DFT results

PbSb (space group P4/mmm)
functional: PET-OMat-S (machine-learned potential)
formation energy from the elements: 0.12 eV/atom

RuAuAg₂ (space group Pmm2, no. 25)
functional: GGA-PBEsol
formation energy from the elements: 0.35 eV/atom

CdPbSi₂O₇ (space group C2, no. 5)
functional: PBE+D3(BJ)
formation energy from the elements: -1.98 eV/atom

Mg₃Se₂Te (space group P3m1, no. 156)
functional: LDA
remark: doubtful: it includes the strain energy of another functional's geometry
formation energy from the elements: -1.08 eV/atom

R-Nb₂O₅
functional: GGA-PBE
remark: doubtful: it includes the strain energy of another functional's geometry
formation energy from the elements: -2.64 eV/atom
experiment: Nb2O5 (high-temperature form, P2/m): formation enthalpy -454 kcal/mol (298 K)

PdNi₃Si₄ (space group Amm2, no. 38)
functional: LDA
remark: doubtful: it includes the strain energy of another functional's geometry
formation energy from the elements: -0.52 eV/atom

In₂O₂Te (space group I4/mmm, no. 139)
functional: GGA-PBE
formation energy from the elements: -0.85 eV/atom

Hf₃Zr₅N₈ (space group P3m1, no. 156)
functional: LDA
formation energy from the elements: -2.16 eV/atom

FeCo2Ni4Zn (space group Pmm2)
functional: GGA-PBEsol
formation energy from the elements: -0.05 eV/atom

In₃Al₅N₈ (space group Cm, no. 8)
functional: GGA-PBE
remark: doubtful: it includes the strain energy of another functional's geometry
formation energy from the elements: -0.88 eV/atom

LaYAl₂S₆ (space group R32, no. 155)
functional: SevenNet-l3i5 (machine-learned potential)
formation energy from the elements: -1.48 eV/atom

HfSn₃S₈ (space group R-3m, no. 166)
functional: r²SCAN
remark: doubtful: it includes the strain energy of another functional's geometry
formation energy from the elements: -0.79 eV/atom

WRuSi (space group P-62m, no. 189)
functional: PET-OMat-S (machine-learned potential)
formation energy from the elements: -0.24 eV/atom

LiBiBr6 (space group R-3)
functional: r²SCAN
remark: doubtful: it includes the strain energy of another functional's geometry
formation energy from the elements: -0.79 eV/atom

FeCoNi₂ (space group R-3m, no. 166)
functional: SevenNet-l3i5 (machine-learned potential)
formation energy from the elements: 0.05 eV/atom

WS₃ (space group P4/ncc, no. 130)
functional: PET-OMat-S (machine-learned potential)
remark: doubtful: it relaxed to a cell whose proportions differ from the given one's by over 8%
formation energy from the elements: -0.25 eV/atom

HfNbW₂O₈ (space group C2/m, no. 12)
functional: GGA-PBE
formation energy from the elements: -2.33 eV/atom

hexagonal HfB₂
functional: MS2
remark: doubtful: it includes the strain energy of another functional's geometry
formation energy from the elements: -1.02 eV/atom
experiment: formation enthalpy -323.3 kJ/mol (298 K, Langmuir evaporation near 2600 K)

SnO₂ (space group C2/c, no. 15)
functional: r²SCAN
remark: doubtful: it includes the strain energy of another functional's geometry
formation energy from the elements: -1.57 eV/atom
experiment: SnO2 (rutile, P42/mnm): formation enthalpy -138.8 kcal/mol

HfZrO₄ (space group I4₁/a, no. 88)
functional: BLYP
formation energy from the elements: -3.63 eV/atom

Cu₂Pt (space group Immm, no. 71)
functional: PET-OMat-S (machine-learned potential)
formation energy from the elements: -0.12 eV/atom

AsNbS4 (space group I-4)
functional: MACE-MPA-0 (machine-learned potential)
formation energy from the elements: -0.33 eV/atom

FeCoNb2O8 (space group Cm)
functional: PBE+U
formation energy from the elements: -2.34 eV/atom

GeBiSbSe₄ (space group I-4m2, no. 119)
functional: RPBE
formation energy from the elements: -0.17 eV/atom